Crystal  Space group  Case  Method  Remark  Mean atomic volume [Å³/atom]  experimental value
hexagonal Ru$_2$BC  No. 187  1 + 1 superlattice  AM05  -  9.7  -
Zn2SiGeP2Sb2  P1  2 + 2 superlattice  r2SCAN meta-GGA  -  23.3  -
Ti4CN  I-4m2  1 + 1 superlattice  BEEF-vdW  -  13.1  -
Zr6CN2  P-31m  -  DFT (PBEsol)  -  16.2  -
tetragonal Mg$_4$S$_2$SeTe  No. 115  -  HSE06 hybrid DFT  -  26.0  -
Hf2OsAl3  P63/mmc  -  HSE06 hybrid DFT  -  16.7  -
wurtzite AlN  No. 186  -  HSE06 hybrid DFT  -  10.4  volume 10.43 Å³/atom (diffraction)
Cs2SnGeCl2Br4  Cm  2 + 2 superlattice  DFT (PBEsol)  doubtful: differences from other cells or methods may come from unequal k-meshes, smearings or other settings  35.5  -
tetragonal Ir$_3$Co  No. 139  -  DFT (PBEsol)  -  13.2  -
tetragonal HfPtCo$_2$Ni$_2$  No. 115  4 + 4 superlattice  SevenNet-0 (machine-learned potential)  -  12.9  -
monoclinic ordered Hf$_{0.5}$Zr$_{0.5}$O$_2$  No. 6  1 + 1 superlattice  DFT (PBEsol)  -  11.1  -
tetragonal Pt$_6$AgAu  No. 123  1 + 1 superlattice  r2SCAN meta-GGA  -  15.7  -
hexagonal LuScSe$_2$  No. 187  2 + 2 superlattice  PET-MAD-S 1.6 (machine-learned potential)  -  21.4  -
Ta4W2TiAl  P4/mmm  2 + 2 superlattice  EAM (force field)  doubtful: it relaxed to a cell whose proportions differ from the given one's by over 8%  17.4  -
trigonal AuAlS$_2$  No. 156  -  HSE06 hybrid DFT  -  18.1  -
MoNi3  Pm-3m  -  EAM (force field)  -  11.8  MoNi3 (Pmmn): volume 11.90 Å³/atom (diffraction)
ZrNbMo2SiGe  P21  2 + 2 superlattice  PET-MAD-S 1.6 (machine-learned potential)  -  16.5  -
cubic LaFeO$_3$  No. 221  -  DFT-LDA  -  10.7  LaFeO3 (Pnma): volume 12.14 Å³/atom (275 K, diffraction)
tetragonal MgAgHf$_2$Zr$_2$Pd$_2$  No. 99  2 + 2 superlattice  DFT (PBEsol)  -  18.9  -
ScNbO4  P21212  -  r2SCAN meta-GGA  -  11.7  -
monoclinic Na$_4$SiGeO$_6$  No. 8  2 + 2 superlattice  HSE06 hybrid DFT  -  13.4  -
orthorhombic NbMoW$_6$  No. 59  2 + 2 superlattice  HSE06 hybrid DFT  -  16.0  -
Yb4Bi2O  I4/mmm  -  SevenNet-l3i5 (machine-learned potential)  -  25.6  -
fergusonite LuNbO4  C2/c  -  HSE06 hybrid DFT  -  11.9  -